First-principles data

1. Mn$_2$SnMoO$_7$ in Cm, #8: DFT (LDA) volume 13.4 Å3/atom
2. Hg$_5$Se$_2$Te$_3$ in I$\bar{4}$m2, #119: Stillinger-Weber (force field) (remark: without LO-TO splitting) ω$_{max}$(Γ) 204 cm⁻¹
3. cubic LaAlO3 in Pm-3m, -1% biaxial strain in the (001) plane: PET-MAD-S 1.6 (machine-learned potential) (remark: without LO-TO splitting) ω$_{max}$(Γ) 690 cm⁻¹
4. Mn$_2$PtPd$_5$ in P4/mmm, #123, (110) biaxial strain, ε = +1.6%: DFT (LDA) density of states within about 0.2 eV of the Fermi energy 1.089 states/eV per atom, DOS spin polarization near E$_F$ 7.72 %, largest on-site spin moment 3.751 μ_B
5. CoFe in P$\bar{6}$m2, #187, uniaxial [0001] strain of -1%: PET-OMAD-S (machine-learned potential) strain energy per atom 1.608 meV/atom, uniaxial stress σ (positive in tension) -5.194 GPa
6. HgBe$_5$Te$_6$ in Cm, #8: DFT-PBEsol bulk modulus B 57 GPa
7. PdZnAl$_6$ in Pmmm, #47, uniaxial [100] strain of -2%: DFT-PBEsol calculated energy band gap 0.00 eV
8. Cu2Mn2AsSb in P4mm: DFT-PBE (remark: not the ground state) heat of formation -0.03 eV atom⁻¹
9. HfZr$_2$MoO$_8$ in Pmm2, #25: DFT-PBE mass density 7.341 g/cm^3, avg. NN distance r$_{NN}$ 2.094 Å, a-axis length 3.584 Å, b-axis lattice constant 3.585 Å, length of lattice vector c 10.30 Å, mean bond length between the Mo site and its 4 nearest neighbours 2.087 Å
10. Gd$_{12}$Co$_6$Pb in Im$\bar{3}$, #204: PBE+U magnetization M 4.47 Bohr magnetons per atom
11. TiSiO$_4$ in Cmmm, #65, (001) biaxial strain, ε = -1.5%: DFT-PBEsol (remark: doubtful) average high-frequency dielectric constant 5.682
12. GeSe in Cmcm, #63: rev-vdW-DF2 volume 23.0 Å3/atom; vs experiment: GeSe (Pnma): volume 22.57 Å³/atom (diffraction)
13. YInGa$_4$Al$_2$N$_8$ in Pm, #6: PET-MAD-S 1.6 (machine-learned potential) volume 12.4 Å3/atom
14. Sc$_2$Ru$_3$Ni$_3$C$_2$ in P$\bar{4}$m2, #115, (001) biaxial strain, ε = -1%: MACE-MPA-0 (machine-learned potential) volume 12.5 Å3/atom
15. RbBiF6 in R-3: DFT-r2SCAN (remark: without LO-TO splitting) ω$_{max}$(Γ) 553 cm⁻¹
16. Mg$_4$ZrN$_4$ in P$\bar{4}$3m, #215, (001) biaxial strain, ε = +1%: DFT-PBE minimum optical phonon frequency ω$_{min}$ at the Γ point (imaginary modes negative) 197.0 cm⁻¹, average high-frequency dielectric constant 5.880